Calculated properties

Within PBE+U, Mn3Ru4AgO12 (Im-3) is found to have a largest spin moment on one atom of 4.180 μB.

Within PBE+D3(BJ), monoclinic Sn2CdMgO4 (Pm, no. 6) is found to have a lattice constant a of 5.048 Å, a lattice constant b of 3.517 Å, a lattice constant c of 7.618 Å, a density of 5.501 g/cm³, a mean distance to the nearest neighbour of 2.086 Å and a β of the conventional cell of 102.1 °.

Within r²SCAN, rhombohedral TaSiC2 (R3m, no. 160) (-2.4% uniaxial strain parallel to [1-100]) is found to have a density of states within about 0.2 eV of the Fermi level of 0.373 states/eV per atom, a mean Fermi velocity of 3.670 10⁵ m/s, an energy relative to the unstrained cell of 8.216 meV/atom and a uniaxial stress, positive in tension of -8.795 GPa.

Within RPBE, Ag5NiSn2 (Pmm2) (+2.4% uniaxial strain along [001]) is found to have a volume of 19.3 Å³ per atom.

orthorhombic Ca3SiSe (Imma, no. 74) (-2% biaxial strain parallel to (001)) was studied in MACE-MPA-0+D3(BJ) (machine-learned potential), where its lowest optical phonon at the zone centre (negative if imaginary) equals -53.70 cm⁻¹.

Within LDA, orthorhombic ordered Sn0.5Si0.5O2 (Cmmm, no. 65) (remark: without LO-TO splitting) is found to have a highest zone-center phonon frequency of 848 cm⁻¹.

Within r²SCAN, VAl (P-6m2) (+4.5% biaxial strain in the (0001) plane) is found to have a density of states within about 0.2 eV of the Fermi level of 0.622 states/eV per atom and a mean Fermi velocity of 3.898 10⁵ m/s.

orthorhombic ZnBaF4 (Cmc21, no. 36) (+1% uniaxial strain parallel to [100]) was studied in r²SCAN, where its energy relative to the unstrained cell equals 0.363 meV/atom and its uniaxial stress, positive in tension equals 0.792 GPa.

Within CHGNet 0.3.0 (machine-learned potential), B2 MnNi (Pm-3m) is found to have a volume of 12.4 Å³ per atom. As measured, it has a volume of 13.23 Å³/atom (diffraction).

Within GFN1-xTB (tight binding), hexagonal WNbS2Se2 (P-6m2, no. 187) is found to have a lowest optical phonon at the zone centre (negative if imaginary) of 14.79 cm⁻¹.

Within PBE, rhombohedral In4P2AsSb (R3m, no. 160) is found to have a lattice constant a of 4.370 Å, a lattice constant c of 43.00 Å, a density of 5.030 g/cm³, a mean distance to the nearest neighbour of 2.637 Å, a shortest distance from Sb to its first shell of neighbours of 2.775 Å and a longest distance from Sb to its first shell of neighbours of 2.863 Å.

ilmenite NaSbO3 (R-3, no. 148) (+1% biaxial strain in (0001), no Poisson relaxation) was studied in LDA, where its energy relative to the unstrained cell equals 2.443 meV/atom and its mean in-plane stress, positive in tension equals 2.991 GPa.

Within PET-MAD-S 1.6 (machine-learned potential), monoclinic TaScO4 (P21, no. 4) (+1% uniaxial strain parallel to [100]) is found to have an energy relative to the unstrained cell of 0.905 meV/atom and a uniaxial stress, positive in tension of 2.683 GPa.

Within PBEsol, monoclinic AlB2N3 (Cc, no. 9) is found to have a volume of 8.9 Å³ per atom.

A two-dimensional (2D) nanosheet of ordered InSe0.75S0.25 was studied in WC, where its theoretical smallest direct gap equals 1.576 eV.

Within PBEsol, hexagonal AlGaIn2S6 (P-6m2, no. 187) is found to have a mean electron effective mass of 0.09 electron masses.

CrB-type ScSi (Cmcm, no. 63) was studied in SevenNet-0 (machine-learned potential) (remark: without LO-TO splitting), where its highest zone-center phonon frequency equals 350 cm⁻¹.

delafossite CrAgO2 was studied in SevenNet-l3i5 (machine-learned potential) (remark: without LO-TO splitting), where its highest zone-center phonon frequency equals 571 cm⁻¹.

Within PBE, hexagonal Al3Ir2Mn3 (P-6m2, no. 187) (+2% uniaxial strain parallel to [0001]) is found to have a lattice constant a of 4.242 Å, a lattice constant c of 7.959 Å, a density of 8.439 g/cm³, a mean distance to the nearest neighbour of 2.532 Å, a shortest distance from Al to its first shell of neighbours of 2.449 Å and a longest distance from Al to its first shell of neighbours of 2.813 Å.

Within PBE, trigonal GeTaCSn (P3m1, no. 156) is found to have a formation energy of 0.66 eV per atom.

trigonal GaAl4InN6 (P3m1, no. 156) (+3% biaxial strain parallel to (10-10)) was studied in LDA, where its volume equals 11.6 Å³ per atom.

Within GFN1-xTB (tight binding), orthorhombic SnSi5 (Imm2, no. 44) (-3% biaxial strain in (001), no Poisson relaxation) (remark: without LO-TO splitting) is found to have a highest zone-center phonon frequency of 531 cm⁻¹.

orthorhombic GeNbCSn (Pmm2, no. 25) was studied in LDA (remark: doubtful: it includes the strain energy of another functional's geometry), where its formation energy equals 0.58 eV per atom.

monoclinic PtNiPd2Ge4 (Pm, no. 6) (-1.6% biaxial strain parallel to (001)) was studied in SevenNet-0 (machine-learned potential), where its energy relative to the unstrained cell equals 2.841 meV/atom and its mean in-plane stress, positive in tension equals -1.829 GPa.